- PtLa2 [No. 62]: linear response in r2SCAN λe-ph 0.93
- Y2C2S [C2/m]: linear response in PBEsol λe-ph 0.46
- Ga2ZnZr [No. 123]: linear response in PBEsol λe-ph 0.22
- MgBa2Si [No. 129]: linear response in PBEsol λe-ph 0.25
- D03 Mg3La: linear response in PBEsol λe-ph 0.29
- CuBa2Si2P [No. 156]: linear response in PBEsol λe-ph 0.39
- Ca4Cu3H12 [Im-3m]: linear response in PBEsol λe-ph 0.37
- Bi3Ac4Po [No. 221]: linear response in PBEsol λe-ph 0.21
- IrLaP [No. 109]: linear response in PBEsol λe-ph 0.86 [measured: electron–phonon coupling constant 0.67 (by McMillan's formula, review quoting the group's 2014 measurements)]
- SrAu2 [Imma]: linear response in PBEsol λe-ph 0.24
- TiHf3C3N [No. 221]: linear response in PBEsol λe-ph 0.37
- NbTi4N5 [No. 87]: linear response in r2SCAN λe-ph 0.88